AMSET without the carriers' screening of phonons (r2SCAN's bands fitted to HSE06's, with spin-orbit coupling) predicts that Zn3TeSe2 (space group #9) has a μp at 600 K from AMSET of 20 cm2/V·s, a maximum p-type power factor at 600 K from AMSET of 10.5 μW/(cm K²), a Seebeck coefficient calculated with AMSET at 600 K and a hole concentration of 10¹⁹ cm⁻³ of 384 uV/K, a p-type zT_max at 600 K for an assumed κ_lat of 0.44, a second-best-axis μp at 600 K computed with AMSET of 16 cm2/V·s and an intrinsic hole–polar-phonon scattering rate at 600 K of 126.5 per ps.

DFT (r2SCAN) gives Bi4GeTe7 (space group #164) (remark: the doped crystal may be unstable) an e-ph coupling parameter for 0.05 excess electrons per atom using the r²SCAN functional of 0.62, an ω_log (r2SCAN, electron doping of 0.05 e/atom) of 6.7 meV, a r2SCAN superconducting transition temperature from anisotropic theory with 0.05 added electrons per atom of 2.2 K and a r2SCAN superconducting transition temperature at a doping of 0.05 electrons per atom of 1.8 K.

an independent-particle absorption spectrum (r2SCAN+U, shifted to HSE06's gap) gives VTi2O5 (space group #15) (gap: HSE06, wavelength: 589, thickness: 30) a calculated absorption onset offset E_onset − Eg of 0.11 eV, a refractive index at 589 nm of 2.23 and a birefringence at 589 nm of 0.707.

r2SCAN+rVV10 predicts that gold(III) selenide (Au2Se3) (space group #43) has a calculated direct band gap of 1.03 eV.

DFT (r2SCAN) predicts that Zr3Al4C6 (space group R-3m) has an average volume per atom of 12.2 Å^3/atom. As measured, Zr3Al4C6 (R3m) has a volume of 11.97 Å³/atom (diffraction).

Boltzmann equation in r2SCAN predicts that orthorhombic calcium hafnate has a ratio of coherence conductivity κc to total lattice thermal conductivity κL at 300 K (BTE with the r2SCAN functional) of 10.15 %, a ratio of maximum to minimum directional lattice thermal conductivity at 300 K from the Boltzmann transport equation with the r2SCAN functional of 1.18, a 300 K lattice thermal conductivity (LTC) in the lowest-κ direction from r2SCAN Boltzmann transport calculations of 4.45 W/mK, an average relative linewidth ⟨Γ/ω⟩ at 300 K from the r2SCAN phonon Boltzmann equation of 2.35 %, a mean κ_lat at T = 300 K obtained by solving the phonon Boltzmann equation with r2SCAN force constants of 4.91 W/mK and a mean phonon thermal conductivity κph at 300 K and 20 nm grain size calculated with the r2SCAN functional of 2.52 W/mK.

r2SCAN+rVV10 predicts that the (2 1 1) surface plane of barite-type barium selenate has a surface formation energy of 0.59 J m-2.

hybrid DFT (HSE06) gives body-centered cubic sulphur hexafluoride a calculated direct band gap of 8.58 eV.

DFT (r2SCAN) predicts that ZnMg3O4 (space group #31) has a κL along the highest-κ direction at 300 K (r2SCAN, BTE) of 35.85 W/mK.

r2SCANh gives KTaO3 (space group Pm-3m) an average volume per atom of 12.6 Å^3/atom. As measured, it has a volume of 12.69 Å³/atom (298 K, diffraction).

DFT (r2SCAN) gives ZrCaGe2O7 (space group #5) a crystal density of 4.37 g/cc, an energy relative to competing phases of 5 meV atom⁻¹ and a cohesion energy of 5.90 eV per atom.

r2SCAN+rVV10 gives the (100) surface of Li2ZnSiS4 (space group I-4) a surface formation energy of 0.74 J m-2.

Meep, on r2SCAN with the gap of HSE06 predicts that calcium scandate (CaSc2O4) (space group #62) has a WGP extinction ratio at 193 nm of 6.6 dB and a wire-grid transmission for the passed polarisation at 193 nm of 48 %.

DFT (r2SCAN) gives ZnMgSi2P4 (space group #82) a κL along the highest-κ direction at 300 K (r2SCAN, BTE) of 19.56 W/mK.

DFT (r2SCAN) gives the (1 0 0) surface plane of A15 SnZr3 a surface formation energy of 1.56 J m-2.

DFT (r2SCAN) gives molybdenum diphosphide (MoP2) (space group #36) a modulus of elasticity in shear of 135 GPa and an E of 325 GPa.

DFT (r2SCAN) gives ErFeAl (space group Amm2) an average volume per atom of 17.9 Å^3/atom.

DFT (r2SCAN) gives IrAuSe4 (space group #10) a modulus of elasticity in shear of 38 GPa and an E of 92 GPa.

OFR2 predicts that BeNi4Co (space group #123) has an average volume per atom of 9.8 Å^3/atom.

DFT (r2SCAN) predicts that the (041) surface of Mn2BeB2 (space group Cmmm) has a work function Φ of 4.94 eV.

DFT (r2SCAN) gives M'-yttrium tantalate (space group #13) a formation enthalpy of -3.56 eV per atom. As measured, it has a formation enthalpy of -2067 kJ/mol (M' monoclinic, powder, 298 K, oxide melt solution calorimetry with literature oxide enthalpies).

hybrid DFT (HSE06) predicts that Al2Cu2Te3Se (space group #5) has a calculated direct band gap of 2.05 eV and a calculated band gap with SOC of 1.89 eV.

r2SCAN+rVV10 gives InNi4Sb (space group #187) an average volume per atom of 13.4 Å^3/atom.

r2SCAN+U gives CoNa2GeO4 (space group #31) a phonon mean free path at 50% cumulative lattice thermal conductivity at 300 K (BTE, r2SCAN+U) of 47.0 nm, a four-phonon contribution to the total scattering rate of heat-carrying phonons at 300 K (BTE, r2SCAN+U) of 8.1 % and an increase in κL for isotopically pure versus natural material at 300 K in r2SCAN+U of 0.72 %.

r2SCAN, from the Fermi surface predicts that In3AuSr2 (space group #8) has an average Drude plasma frequency of 3.41 eV.

DFT (r2SCAN) predicts that W2AlB2 (space group Cmmm) has a modulus of elasticity in shear of 154 GPa and an E of 388 GPa.

perturbation theory (r2SCAN) predicts that SrGa4Se7 (space group Pc) (temperature: 900, bands: hse06, carriers: holes, doping: 19) has a clamped-ion permittivity ε∞ used for AMSET transport calculations of 6.2.

DFT (r2SCAN) gives LaTlSe2 (space group #166) a κL along the highest-κ direction at 300 K (r2SCAN, BTE) of 1.26 W/mK.

hybrid DFT (HSE06) predicts that ZnCd2Te2Se (space group #36) has a phonon thermal conductivity in the direction of highest conductivity at 300 K from HSE06 Boltzmann transport calculations of 4.51 W/mK.

DFT (r2SCAN) predicts that In8CoCa2 (space group #123) has a √⟨v_F²⟩ of 5.63 10⁵ m/s, a plasma frequency ωp along a of 4.03 eV, a b-axis plasma energy ħω_p of 4.03 eV and a c-axis plasma frequency of 2.53 eV.

hybrid DFT (HSE06) predicts that platinum monosulfide (PtS) (space group #131) has a calculated direct band gap of 1.76 eV. Experimentally, it has an optical gap of 0.8 eV (tetragonal, B17, polycrystal).

hybrid DFT (HSE06) gives AlCuSeS (space group #9) an average volume per atom of 20.2 Å^3/atom.